Task: estimate the GGA-PBEsol result for K2PbI4 (Imma).
Answer: lowest optical phonon frequency at Γ (imaginary shown as negative) -25.91 cm-1

Q: What does SCAN+rVV10 give for Rh4Co4Hg4Al3Ga (P-43m) (external pressure of 6 GPa)?
A: The net magnetization is 0.4 μ_B/atom.

In experiments on LiH2OCl (Cmcm), the volume is 11.26 Å³/atom (173 K, diffraction).
Task: estimate the r²SCAN result for LiH2OCl (Pmma).
Answer: cell volume per atom 11 Å³/atom

Task: estimate the HSE result for K2SnHfSe4 (Cmmm) (P2/m order with 62% unlike pairs).
Answer: calculated band gap 1.1 eV

Q: What does r²SCAN+D3(BJ) give for ZrTe5 (Cmcm) (ε = +1.5% along [001], all other strain components zero)?
A: The E_strain is 1.541 meV/atom and the uniaxial tensile stress (negative in compression) is 0.946 GPa.

Q: What does mBJ give for Ag2HgGeTe4 (Pmn21)?
A: The threshold energy for strong absorption (10 per micrometer) is 1.572 eV, the reflectance R at λ = 589 nm is 30.98 %, the RI at 589 nm is 3.254, the extinction coefficient κ (λ = 589 nm) is 0.872, the RI at 193 nm is 1.510 and the extinction coefficient κ (λ = 193 nm) is 1.895.

Task: estimate the TPSS result for K3Cl2Br (P-3m1).
Answer: electron effective mass m* 0.43 m_0

Q: What does r²SCAN give for B2AsSb (R3m) (using the B2PSb cell parameters)?
A: The calculated band gap is 0.7 eV.

Q: What does PBEsol+DMFT give for Ni2PtAl3 (P3m1) (+1% biaxial strain in the (10-10) plane, other dimensions held)?
A: The largest screened d-shell local moment in the paramagnetic phase is 0.104 μB, the largest instantaneous d-shell magnetic moment is 0.985 μB and the effective mass enhancement is 1.228.

Q: What does r²SCAN give for Pt3Cu2Al (Cmmm) (remark: without LO-TO splitting)?
A: The highest optical phonon frequency at Γ is 327 cm-1.

Task: estimate the r²SCAN result for ZnIrBr6 (P-3).
Answer: mass per unit volume 5.749 g/cm^3, mean distance to the closest neighbouring atom 2.519 Å, a-axis length 6.394 Å and unit cell dimension c 18.04 Å

Q: What does HSE give for V3Co (Pm-3n) (under biaxial strain of +1% in the (110) plane)?
A: The calculated band gap is 0.0 eV.